{"compound": "Fe₅Al₃", "space_group": "P4/mbm", "method": "r²SCAN+DMFT at 600 K with a fixed double counting, paramagnetic", "charge gap of the paramagnetic DMFT solution [eV]": 0.0, "largest DMFT instantaneous local moment m_inst along the spin quantisation axis [Bohr magnetons]": 2.31, "long-time μ_loc (DMFT) [Bohr magnetons]": 1.78}
{"compound": "Bi₆Zn₂Ru₈O₂₇", "space_group": "C2", "system": "double counting: fixed, bands: r2scan, kelvin: 600", "method": "r²SCAN+DMFT at 600 K with a fixed double counting, paramagnetic", "charge gap of the paramagnetic DMFT solution [eV]": 0.0, "maximum persistent local magnetic moment along one axis in the paramagnetic state (DMFT) [Bohr magnetons]": 0.98, "largest DMFT instantaneous local moment m_inst along the spin quantisation axis [Bohr magnetons]": 1.75}
{"compound": "Th₂Rh₃Sn₅", "space_group": "Cmc2₁", "method": "PBEsol+DMFT at 600 K with a fixed double counting, paramagnetic", "charge gap of the paramagnetic DMFT solution [eV]": 0.0, "mass renormalisation factor within DMFT": 1.04, "DMFT electronic specific heat coefficient per formula unit [mJ/(mol K²)]": 8.0, "instantaneous local moment (DFT+DMFT) [Bohr magnetons]": 1.192, "long-time μ_loc (DMFT) [Bohr magnetons]": 0.03}
{"compound": "CdVO₃", "space_group": "Pnma", "system": "j: 0.1, double counting: following, bands: pbesol, kelvin: 600", "method": "PBEsol+DMFT at 600 K with J = 0.1 eV, paramagnetic", "charge gap of the paramagnetic DMFT solution [eV]": 1.0, "maximum persistent local magnetic moment along one axis in the paramagnetic state (DMFT) [Bohr magnetons]": 0.92, "largest DMFT instantaneous local moment m_inst along the spin quantisation axis [Bohr magnetons]": 1.49}
{"compound": "Pr₁₂Ni₆Tl", "space_group": "Im-3", "method": "PBEsol+DMFT at 600 K with a fixed double counting, paramagnetic", "remark": "4f levels left out; 4f moments left out", "charge gap of the paramagnetic DMFT solution [eV]": 0.0, "mass renormalisation factor within DMFT": 1.00, "DMFT electronic specific heat coefficient per formula unit [mJ/(mol K²)]": 49.0, "largest DMFT instantaneous local moment m_inst along the spin quantisation axis [Bohr magnetons]": 1.00, "maximum persistent local magnetic moment along one axis in the paramagnetic state (DMFT) [Bohr magnetons]": 0.00}
{"compound": "RbNiAs", "space_group": "C2/m", "method": "PBEsol+DMFT at 600 K with a fixed double counting, paramagnetic", "charge gap of the paramagnetic DMFT solution [eV]": 0.0, "mass renormalisation factor within DMFT": 1.32, "DMFT electronic specific heat coefficient per formula unit [mJ/(mol K²)]": 9.1, "instantaneous local moment (DFT+DMFT) [Bohr magnetons]": 1.017, "long-time μ_loc (DMFT) [Bohr magnetons]": 0.15}
{"compound": "Fe₅GeB₂", "space_group": "I4/mcm", "system": "u: 7.6, double counting: fixed, bands: pbesol, kelvin: 600", "method": "PBEsol+DMFT at 600 K with U = 7.6 eV and a fixed double counting, paramagnetic", "charge gap of the paramagnetic DMFT solution [eV]": 0.0, "mass renormalisation factor within DMFT": 3.16, "DMFT electronic specific heat coefficient per formula unit [mJ/(mol K²)]": 136.3, "maximum persistent local magnetic moment along one axis in the paramagnetic state (DMFT) [Bohr magnetons]": 1.43, "largest DMFT instantaneous local moment m_inst along the spin quantisation axis [Bohr magnetons]": 2.15}
{"compound": "V₂SiC", "space_group": "P6₃/mmc", "method": "r²SCAN+DMFT at 600 K with a fixed double counting, paramagnetic", "charge gap of the paramagnetic DMFT solution [eV]": 0.0, "mass renormalisation factor within DMFT": 1.20, "instantaneous local moment (DFT+DMFT) [Bohr magnetons]": 1.744, "long-time μ_loc (DMFT) [Bohr magnetons]": 0.10}
{"compound": "NbCo2B4", "space_group": "Immm", "method": "PBEsol+DMFT at 600 K with a fixed double counting, paramagnetic", "charge gap of the paramagnetic DMFT solution [eV]": 0.0, "mass renormalisation factor within DMFT": 1.27, "DMFT electronic specific heat coefficient per formula unit [mJ/(mol K²)]": 6.0, "largest DMFT instantaneous local moment m_inst along the spin quantisation axis [Bohr magnetons]": 1.67, "maximum persistent local magnetic moment along one axis in the paramagnetic state (DMFT) [Bohr magnetons]": 0.11}
{"compound": "Ti₂MoC₂", "space_group": "C2/m", "method": "PBEsol+DMFT at 600 K with a fixed double counting, paramagnetic", "charge gap of the paramagnetic DMFT solution [eV]": 0.0, "mass renormalisation factor within DMFT": 1.13, "DMFT electronic specific heat coefficient per formula unit [mJ/(mol K²)]": 7.7, "largest DMFT instantaneous local moment m_inst along the spin quantisation axis [Bohr magnetons]": 1.76, "maximum persistent local magnetic moment along one axis in the paramagnetic state (DMFT) [Bohr magnetons]": 0.15}
{"compound": "LuRuGe₂", "space_group": "Pbam", "method": "r²SCAN+DMFT at 600 K with a fixed double counting, paramagnetic", "charge gap of the paramagnetic DMFT solution [eV]": 0.0, "mass renormalisation factor within DMFT": 1.07, "DMFT electronic specific heat coefficient per formula unit [mJ/(mol K²)]": 3.2, "instantaneous local moment (DFT+DMFT) [Bohr magnetons]": 1.465, "long-time μ_loc (DMFT) [Bohr magnetons]": 0.05}
{"compound": "DyCr₂Si₂C", "space_group": "P4/mmm", "method": "r²SCAN+DMFT at 600 K with a fixed double counting, paramagnetic", "remark": "4f levels left out; 4f moments left out", "charge gap of the paramagnetic DMFT solution [eV]": 0.0, "mass renormalisation factor within DMFT": 1.48, "DMFT electronic specific heat coefficient per formula unit [mJ/(mol K²)]": 15.8, "largest DMFT instantaneous local moment m_inst along the spin quantisation axis [Bohr magnetons]": 1.91, "maximum persistent local magnetic moment along one axis in the paramagnetic state (DMFT) [Bohr magnetons]": 0.47}
{"compound": "Ti3SiC2", "space_group": "P63/mmc", "system": "double counting: fixed, bands: r2scan, kelvin: 600", "method": "r²SCAN+DMFT at 600 K with a fixed double counting, paramagnetic", "charge gap of the paramagnetic DMFT solution [eV]": 0.0, "mass renormalisation factor within DMFT": 1.10, "experiment": "Ti3SiC2 (P63/mmc): band gap = 0 eV (a metal, no gap)"}
{"compound": "tau-MnAl", "space_group": "P4/mmm", "system": "double counting: fixed, kelvin: 600", "method": "r²SCAN+DMFT at 600 K with a fixed double counting, paramagnetic", "charge gap of the paramagnetic DMFT solution [eV]": 0.0, "largest DMFT instantaneous local moment m_inst along the spin quantisation axis [Bohr magnetons]": 2.82}
{"compound": "V₁₃Rh₃", "space_group": "Amm2", "method": "r²SCAN+DMFT at 600 K with a fixed double counting, paramagnetic", "charge gap of the paramagnetic DMFT solution [eV]": 0.0, "mass renormalisation factor within DMFT": 1.22, "DMFT electronic specific heat coefficient per formula unit [mJ/(mol K²)]": 31.3, "instantaneous local moment (DFT+DMFT) [Bohr magnetons]": 1.862, "long-time μ_loc (DMFT) [Bohr magnetons]": 0.18}
{"compound": "Y12Ni6Pb", "space_group": "Im-3", "method": "PBEsol+DMFT at 600 K with a fixed double counting, paramagnetic", "charge gap of the paramagnetic DMFT solution [eV]": 0.0, "mass renormalisation factor within DMFT": 1.10, "DMFT electronic specific heat coefficient per formula unit [mJ/(mol K²)]": 65.2, "largest DMFT instantaneous local moment m_inst along the spin quantisation axis [Bohr magnetons]": 1.00, "maximum persistent local magnetic moment along one axis in the paramagnetic state (DMFT) [Bohr magnetons]": 0.00}